1T-VS2 in P-3m1, +3.38% shear strain between [11-20] and [0001] by HSE06+D3(BJ) (remark: without LO-TO splitting) → highest phonon wavenumber at q = 0 (without LO–TO splitting) 443 cm-1 [experiment: unstrained VS2 (P-3m1): highest zone-centre phonon = 390 cm⁻¹ (powder, 5 K, far-infrared absorption in a CsI pellet)]
NaLiSn2Cl6 in R3 by HISS+SOC → average volume per atom 28.7 Å³ per atom
Al<sub>2</sub>BGa<sub>2</sub>N<sub>5</sub> in Imm2 by TASK → computed electronic band gap 4.19 eV
Au<sub>4</sub>BrClRb<sub>6</sub> in I4/mmm by MACE-MPA-0 (machine-learned potential) → average volume per atom 35.5 Å³ per atom
monoclinic Bi$_4$Te$_4$SeS in P2/m, No. 10 by SCAN+rVV10 → Bi<sub>2</sub>Te<sub>2</sub>Se–Bi<sub>2</sub>Te<sub>2</sub>S mixing energy (R-3m endmembers as reference) 2.015 meV/atom
InAl2N2P in Cm by r2SCAN → length of lattice vector a 6.037 angstrom, unit-cell edge length b 3.479 angstrom, c lattice constant 8.707 angstrom, volumetric mass density 4.136 g/cc, nearest-neighbor distance averaged over all atoms 2.049 angstrom, average distance between In and its 4 nearest neighbours 2.162 angstrom
Hf2Ta2CN in Cmmm by HSE06 → average volume per atom 14.7 Å³ per atom
FeV<sub>2</sub>Zn<sub>5</sub> in C222, on the lattice of V2AlZn5 by PBEsol (remark: doubtful) → magnetic moment 0.03 μB/atom
SbScSe in P4/nmm, +4.5% uniaxial strain along [001], other dimensions held by HISS+SOC → density of states within about 0.2 eV of the Fermi energy 0.354 states/eV per atom, strain energy E<sub>s</sub> 16.29 meV/atom, stress along the uniaxial loading direction (positive for tension) 4.463 GPa
AgPdY<sub>2</sub> in P4/mmm by PET-OMAD-S (machine-learned potential) → isotropic shear modulus μ (Hill approximation) 29.25 GPa, VRH Young's modulus 78.17 GPa, single-crystal elastic constant C11 113.5 GPa, single-crystal elastic constant C12 63.92 GPa, single-crystal elastic constant C13 63.26 GPa, single-crystal elastic constant C33 109.0 GPa
LiP<sub>3</sub>Si<sub>2</sub> in Imm2 by HSE06 → length of lattice vector a 3.661 angstrom, unit-cell edge length b 11.24 angstrom, c lattice constant 5.502 angstrom, volumetric mass density 2.288 g/cc, nearest-neighbor distance averaged over all atoms 2.247 angstrom, shortest center-to-vertex distance in the P coordination polyhedron 2.189 angstrom
NbPd<sub>2</sub>Ti<sub>3</sub> in P4/mmm by PBEsol → B<sub>0</sub> 160 GPa
C<sub>5</sub>Zr<sub>6</sub> in C2/m by PBEsol → density of states within about 0.4 eV of the Fermi energy 0.284 states/eV per atom, isotropic shear modulus μ (Hill approximation) 148.4 GPa, VRH Young's modulus 355.7 GPa, Hill-averaged Poisson ratio 0.199, polycrystalline longitudinal sound velocity 7.747 km s⁻¹, polycrystalline transverse sound velocity 4.751 km s⁻¹
Ca2Pb3O8 in C2/m, at 10 GPa by HSE06 → computed minimum direct energy gap 2.970 eV
MoP2 in C2/m by HSE06 → lowest zone-center optical phonon frequency (negative if imaginary) 193.8 cm-1
MoZn<sub>3</sub> in P4/mmm by HSE06 (remark: without LO-TO splitting) → highest phonon wavenumber at q = 0 (without LO–TO splitting) 230 cm-1
tetragonal PtS, -2.4% biaxial strain in the (110) plane by optB86b-vdW → strain energy E<sub>s</sub> 9.142 meV/atom, mean in-plane normal stress in the tension-positive convention -3.213 GPa
CsLuScF7 in Amm2 by r2SCAN (remark: doubtful) → hole effective mass (harmonic mean over directions) 4.971 m0
Hf3Zn2Ga in P-3m1 by LDA → density of states within about 0.2 eV of the Fermi energy 0.675 states/eV per atom
Ca<sub>2</sub>FN<sub>2</sub> in C2/c by r2SCAN → shortest center-to-vertex distance in the N coordination polyhedron 1.327 angstrom, d<sub>max</sub> from N to its first coordination shell 1.327 angstrom
Ba2SrCaO4 in P2/m by r2SCAN → static dielectric constant 37.7
CuIrW<sub>2</sub> in Cmmm by PBEsol (remark: without LO-TO splitting) → highest phonon wavenumber at q = 0 (without LO–TO splitting) 223 cm-1
CaCu<sub>2</sub>Zn<sub>2</sub> in I4/mmm by OFR2 → density of states within about 0.2 eV of the Fermi energy 0.428 states/eV per atom
AgAl<sub>2</sub>NaS<sub>4</sub> in I-4, -2% biaxial strain in the (001) plane by HSE06 → length of lattice vector a 5.832 angstrom, c lattice constant 10.31 angstrom, volumetric mass density 2.964 g/cc, nearest-neighbor distance averaged over all atoms 2.349 angstrom, shortest center-to-vertex distance in the Na coordination polyhedron 2.673 angstrom, d<sub>max</sub> from Na to its first coordination shell 2.673 angstrom